L12-ordered CuAu3, strained +3.6% in shear between [110] and [001] by HSE06 hybrid DFT → softest optical mode frequency at q = 0 (negative if unstable) 79.87 cm⁻¹
monoclinic Sr2LiNa3O4 (Cm), -2% equibiaxial strain in (100) by DFT (PBEsol) → softest optical mode frequency at q = 0 (negative if unstable) 96.69 cm⁻¹, mean clamped-ion dielectric constant 3.427, directionally averaged long-wavelength refractive index 1.851
tetragonal Zn2CdMgS4 (P-42m), +2% biaxial (001) strain at constant perpendicular cell length by r2SCAN meta-GGA → softest optical mode frequency at q = 0 (negative if unstable) 73.76 cm⁻¹
tetragonal SnInAgSe4 (I-4) by r2SCAN meta-GGA → softest optical mode frequency at q = 0 (negative if unstable) 43.30 cm⁻¹, mean κ_lat (T = 300 K) 2.105 W/mK, κL (⊥ c, 300 K) 2.047 W/mK, κL,c(300 K) 2.221 W/mK, lattice thermal conductivity (κxx + κyy + κzz)/3 at 300 K with one isotope per element 2.119 W/mK; vs observed: SnInAgSe4 (alloy, I-42d): thermal conductivity 0.47 W/(m K) (295 K)
hexagonal Sn3Ag2Ba (P6/mmm) by MACE-MPA-0 (machine-learned potential) → softest optical mode frequency at q = 0 (negative if unstable) 16.05 cm⁻¹
trigonal Cd2Mg2S3Se (P3m1) by r2SCAN meta-GGA → softest optical mode frequency at q = 0 (negative if unstable) 33.55 cm⁻¹
CuSbS (Pmn21) by MACE-MPA-0 (machine-learned potential) → softest optical mode frequency at q = 0 (negative if unstable) 54.62 cm⁻¹
zinc blende Si0.5Ge0.5 (F-43m), +1.2% equibiaxial strain in (110) by r2SCAN meta-GGA → softest optical mode frequency at q = 0 (negative if unstable) 403.4 cm⁻¹, mean κ_lat (T = 300 K) 120.0 W/mK, lattice thermal conductivity (κxx + κyy + κzz)/3 at 300 K with one isotope per element 181.7 W/mK